DFT results

compound, space group, system, measured, theory, remark, calculated minimum vertical gap between the valence and conduction bands [eV]
rocksalt BaTe, -, at the r2SCAN+rVV10 geometry, -, evGW0, -, 3.62
Li2CdGeS4, "Pmn2_1, no. 31", at the r²SCAN equilibrium geometry, optical gap 3.1 eV (diffuse-reflectance spectroscopy), hybrid DFT (HSE06), -, 3.46
cubic CsPbCl3, Pm-3m, on the r2SCAN+rVV10 structure, -, G0W0 from r²SCAN, -, 3.84
CsYZnSe3, Cmcm, -, "band gap 2.29 eV (orthorhombic, single crystal, (001) face)", PBE0, -, 3.80
NaGe3P3, "Pmc2_1, no. 26", at the r²SCAN equilibrium geometry, -, HISS, -, 2.32
2D layered perovskite Cs3Sb2I9, -, at the r2SCAN+rVV10 geometry, -, hybrid DFT (HSE06), -, 1.87
Zn2P2S6, "C2/m, no. 12", at the r2SCAN+rVV10 geometry, -, CAM-B3LYP, -, 6.43
PrScO3, "Pnma, no. 62", -, band gap 4.74 eV, revTPSS, 4f levels left out, 4.49
α-SnO, "P4/nmm, no. 129", -, smallest direct gap 2.27 eV, r²SCAN+D4, -, 2.29
layered perovskite Sr2Nb2O7, "Cmc2_1, no. 36", -, "optical gap 3.87 eV (at an unstated temperature, by diffuse reflectance, on a powder)", B3LYP, -, 4.76
chalcopyrite CdSiP2, -, -, "smallest direct gap 2.71 eV (chalcopyrite, 90 K, thermoreflectance)", revPBE+D3, -, 1.30
RbCuZrSe3, "Cmcm, no. 63", at the r2SCAN+rVV10 geometry, band gap 0.95 eV (diffuse reflectance), HSE06 with spin-orbit coupling, -, 0.94